At the TPSS level, WMo3 in C2/m, No. 12 (R-3m-type ordering) shows a calculated E_gap of 0.00 eV.

According to HSE06@PBE, Te8O in C2, No. 5 has a calculated E_gap of 0.66 eV.

According to DFT-PBE, beta-Ge3N4 in P63/m has a calculated E_gap of 2.17 eV.

At the DFT-r2SCAN level, GeSiC2 in P3m1, No. 156 shows a calculated E_gap of 2.65 eV.

According to LDA (VWN), Nb2WCN2 in I4mm, No. 107 has a calculated E_gap of 0.00 eV.

According to r2SCANh, rutile GeO2 in P42/mnm (at 15 GPa) has a calculated E_gap of 4.08 eV. Experimentally, GeO2 (rutile, P42/mnm) at ambient pressure has a band gap of 4.68 eV (10 K, optical absorption).

According to PBE0, β-quartz silica has a calculated E_gap of 8.02 eV. Experimentally, SiO2 (quartz, P3121) has a band gap of 9.0 eV (approximate).

According to HSE06@PBE, SnPtS3Se in P3m1 (+1.6% biaxial strain in the (0001) plane) has a calculated E_gap of 1.05 eV.

According to vdW-DF, Ta2TiCN2 in Cm, No. 8 has a calculated E_gap of 0.00 eV.

According to DFT-PBEsol, LaPt3Ga2 in P6/mmm, No. 191 has a calculated E_gap of 0.00 eV.

According to PBE0@PBE, a sheet of Ge2BiSb3Te8 (+2.25% biaxial strain in its plane) has a calculated E_gap of 1.05 eV.

According to HSE06@PBE, Mo2Se3Te in P3m1, No. 156 has a calculated E_gap of 1.01 eV. Experimentally, Mo2Se3Te (alloy, P63/mmc) has an optical gap of 1.42 eV (1 layer, photoluminescence peak).